Calculated properties

orthorhombic ZnGeN2 (Pna21), +3% biaxial strain in the (001) plane
functional: MACE-MPA-0 (machine-learned potential)
volume: 12.4 Å³ per atom
experiment: unstrained ZnGeN2 (Pna21): volume = 11.40 Å³/atom (diffraction)

Ni3Ag2CuSn2 (No. 6), ε_biax = +1% in the (010) plane
functional: MACE-MPA-0 (machine-learned potential)
volume: 15.3 Å³ per atom

TiWAg2S4 (No. 156), under 1 GPa pressure
functional: DFT-PBE
volume: 17.9 Å³ per atom

KAgIn2Se4 (I-4)
functional: SevenNet-l3i5 (machine-learned potential)
volume: 32.6 Å³ per atom

InAlSb2 (No. 160), -2% [0001] uniaxial strain
functional: DFT-PBE
volume: 32.8 Å³ per atom

Pb3HfNb2O9 (No. 65)
functional: DFT-PBEsol
volume: 13.4 Å³ per atom

BaSrTi2O6 (No. 99)
functional: MACE-MPA-0+D3(BJ) (machine-learned potential)
volume: 12.5 Å³ per atom

CdHgSe2 (No. 156)
functional: DFT-PBE
volume: 30.4 Å³ per atom

ZrWSe8 (P422)
functional: PET-OMat-S (machine-learned potential)
volume: 23.0 Å³ per atom

Mg6AgSb (No. 38)
functional: DFT-r2SCAN
volume: 21.9 Å³ per atom

ZrAg (No. 166)
functional: PET-MAD-S 1.6 (machine-learned potential)
volume: 20.4 Å³ per atom
experiment: ZrAg (P4/nmm): volume = 19.85 Å³/atom (diffraction)

CrHf4NbN6 (No. 164)
functional: DFT-PBEsol
volume: 10.7 Å³ per atom

TiNbGe2 (Cmmm)
functional: DFT-r2SCAN
volume: 16.4 Å³ per atom

SiGe (No. 166)
functional: DFT-PBEsol
volume: 21.5 Å³ per atom

La2F3Br3 (No. 174)
functional: DFT-PBEsol
volume: 21.3 Å³ per atom

ScInN2 (No. 38)
functional: PET-OMat-S (machine-learned potential)
volume: 12.3 Å³ per atom

hexagonal WO3 (No. 191), under 1.5 GPa pressure
functional: MACE-MPA-0 (machine-learned potential)
volume: 15.6 Å³ per atom
experiment: WO3 (P6/mmm) at ambient pressure: volume = 14.99 Å³/atom (diffraction)

Ga8P5As3 (Pm)
functional: GFN1-xTB (tight binding)
volume: 23.0 Å³ per atom

Cu3Al (No. 59), ε_biax = +1% in the (010) plane
functional: EAM (force field)
volume: 12.6 Å³ per atom

Sn2O3H2 (R-3)
functional: r2SCAN+D3(BJ)
remark: doubtful: the cells may differ in a second way, such as a distortion that only some of them made, so their differences needn't come from the stated change
volume: 13.0 Å³ per atom

YSc4InN6 (P4mm)
functional: DFT-PBEsol
volume: 12.0 Å³ per atom

Sc2In2GaN5 (No. 8)
functional: DFT-PBEsol
volume: 11.4 Å³ per atom

TaAs (No. 194)
functional: SevenNet-l3i5 (machine-learned potential)
volume: 17.6 Å³ per atom

Co2FeAl (No. 63)
functional: DFT-PBEsol
volume: 11.1 Å³ per atom

Mg2PBr (No. 160)
functional: SevenNet-l3i5+D3(BJ) (machine-learned potential)
volume: 26.0 Å³ per atom

AlNb (No. 123)
functional: DFT (LDA)
volume: 16.0 Å³ per atom

CdSnO2 (No. 99)
functional: rVV10
volume: 17.9 Å³ per atom

L10 NiCu (No. 123), +0.5% [110] uniaxial strain
functional: PET-OMat-S (machine-learned potential)
volume: 11.2 Å³ per atom

Bi2PbSnO6 (No. 123)
functional: SevenNet-l3i5 (machine-learned potential)
volume: 15.2 Å³ per atom

rutile (TiO2)
functional: DFT-r2SCAN
volume: 10.4 Å³ per atom
experiment: volume = 10.39 Å³/atom (300 K, diffraction)

CdHgSSe (No. 160), under 4 GPa pressure
functional: DFT-PBEsol
volume: 25.2 Å³ per atom

LaVO3 (Pm-3m)
functional: DFT-PBEsol
volume: 11.3 Å³ per atom
experiment: volume = 11.96 Å³/atom (diffraction)